Calculated properties

As measured, Mg0.5Zn0.5O (alloy, P63mc) has a band gap of 4.5 eV (film). According to PBE0@PBE, ordered Mg0.5Zn0.5O (P3m1) has a theoretical direct gap Eg,dir of 3.854 eV.

At the rVV10 level, YPbAsI2 (P-6m2) shows a frequency of the lowest Γ-point optical mode (negative values denote imaginary frequencies) of -80.43 cm^-1.

At the CHGNet 0.3.0 (machine-learned potential) level, a 2D form of Bi2Se2Te (isotropic in-plane strain of +1.6%) shows an E_strained − E_unstrained of 0.618 meV/atom and an avg. in-plane σ2D (tension > 0) of 0.169 N/m.

According to r2SCAN+SOC, Sn5Ge4C (R3m) (remark: doubtful) has an average DOS within approximately ±0.2 eV of the Fermi level of 0.102 states/eV per atom.

At the GGA-PBEsol level, YSc3InN5 (R3m) shows a hole effective mass (harmonic mean over directions) of 0.397 m₀.

According to GGA-PBE, Ti4CN3 (Pmmm) (at 9 gigapascals) has an average DOS within approximately ±0.4 eV of the Fermi level of 0.345 states/eV per atom.

According to r²SCAN, NaBiHf2O6 (P4/mmm) has a theoretical direct gap Eg,dir of 3.132 eV.

According to r²SCAN, L21 Fe2CoGa (Fm-3m) has an average DOS within approximately ±0.2 eV of the Fermi level of 0.686 states/eV per atom, an average band velocity magnitude at EF of 4.238 10⁵ m/s, a degree of spin polarisation around EF of -56.48 % and a largest atomic spin magnetic moment of 2.725 μB.

At the GGA-PBEsol level, ordered Ge0.5Si0.5O2 (C2) (+2.4% (001) biaxial strain, out-of-plane dimension fixed) shows an electron effective mass m* of 0.58 m₀.

According to GGA-PBEsol, ordered PdNiGe0.5Si1.5 (Pm) (+1.5% (001) biaxial strain, out-of-plane dimension fixed) has a theoretical band gap Eg of 0.00 eV.

According to MACE-MPA-0 (machine-learned potential), LiBaP (P-62m) has an isotropic shear modulus μ (Hill approximation) of 11.21 GPa, an aggregate Young's modulus Y (VRH) of 30.61 GPa, an elastic stiffness coefficient c11 of 43.29 GPa, an elastic stiffness coefficient c12 of 37.88 GPa, an elastic stiffness coefficient c13 of 26.19 GPa and an elastic stiffness coefficient c33 of 77.89 GPa.

At the DFT-LDA level, a 2D form of TaTe2 shows an average DOS within approximately ±0.2 eV of the Fermi level of 1.038 states/eV per atom.

According to RPBE, VTa2NbS8 (Pmmm) ((001) biaxial strain, ε = -2%) has an average DOS within approximately ±0.4 eV of the Fermi level of 0.522 states/eV per atom, a degree of spin polarisation around EF of 16.52 % and a largest atomic spin magnetic moment of 1.060 μB.

At the PET-OMat-S (machine-learned potential) level, a 2D form of WVS2Te2 (isotropic in-plane strain of -1.5%) shows an E_strained − E_unstrained of 6.091 meV/atom and an avg. in-plane σ2D (tension > 0) of -2.039 N/m.

According to PBE+U, TmEuPd2Ge4 (Immm) has an atomic volume of 20.3 Å³/atom.

According to GGA-PBEsol, geikielite (MgTiO3) (R-3) (remark: doubtful) has an electron effective mass m* of 3.27 m₀.

According to r²SCAN, CsMgBiH6 (P3m1) has an electron effective mass m* of 0.88 m₀.

According to GGA-PBEsol, NiCuAl2 (P4/mmm) has a length of lattice vector a of 2.893 Å, a unit cell dimension c of 5.846 Å, a crystallographic density Dx of 5.978 g/cc, an avg. NN distance rNN of 2.497 Å, a smallest first-neighbour distance of copper of 2.551 Å and a longest Cu–neighbour distance in the first coordination sphere of 2.551 Å.

Experimentally, unstrained CdGeAs2 (chalcopyrite, I-42d) has a density of 5.6 g/cm³ (pycnometric). According to r²SCAN, CdGeAs2 (Aem2) (+1.6% biaxial strain in the (100) plane) has a length of lattice vector a of 8.336 Å, a unit cell dimension b of 8.517 Å, a unit cell dimension c of 11.74 Å, a crystallographic density Dx of 5.336 g/cc, an avg. NN distance rNN of 2.479 Å and a smallest first-neighbour distance of cadmium of 2.616 Å.

According to PET-OMat-S (machine-learned potential), NiAg3 (Pm-3m) has an atomic volume of 16.0 Å³/atom.

According to PET-OMat-S (machine-learned potential), ScBi2FeO6 (R3) (+1% (0001) biaxial strain, out-of-plane dimension fixed) has an E_strained − E_unstrained of 2.562 meV/atom and an average in-plane stress (tensile positive) of 2.906 GPa.

At the RPBE level, Li6NBi (P-6m2) (on the lattice of Li6NSb) shows an average DOS within approximately ±0.2 eV of the Fermi level of 0.041 states/eV per atom.

According to DFT-LDA, AlAs (Pa-3) (remark: doubtful: the gap is so narrow that the bands may be inverted) has a hole effective mass (harmonic mean over directions) of 0.089 m₀.

At the DFT-LDA level, a 2D form of InTe shows an E_vac − E_CBM of 3.94 eV.

At the PET-OMAD-S (machine-learned potential) level, Li2TaPO6 (P4/m) shows an atomic volume of 9.5 Å³/atom.

According to GGA-PBE, ordered Sn0.5Si0.5O2 (Ima2) has a theoretical band gap Eg of 2.54 eV.

At the r²SCAN level, In2Te5 (I4/m) shows a frequency of the lowest Γ-point optical mode (negative values denote imaginary frequencies) of 46.52 cm^-1.

At the Stillinger-Weber (force field) level, ordered Hg0.5Zn0.5Se (P6_3mc) (cell parameters taken from HgZnS2) shows a compression modulus of 91 GPa.

According to GGA-PBEsol, ordered TiGe0.25Si1.75 (C2) (ε_[001] = +1.5%, uniaxial) has an atomic volume of 14.1 Å³/atom.

At the GGA-PBEsol level, PbBe2Ge2 (P4/nmm) (ε_[100] = +1.5%, uniaxial) (remark: doubtful: the k-mesh, or the interpolation on it, may be too coarse) shows an average DOS within approximately ±0.2 eV of the Fermi level of 0.222 states/eV per atom.

At the GGA-PBEsol level, TlTaO4 (Cmc2_1) shows an electron effective mass m* of 0.36 m₀.

At the SCAN level, Al4AsSb3 (I-42m) (+1.2% biaxial strain in the (001) plane) shows a theoretical band gap Eg of 1.16 eV.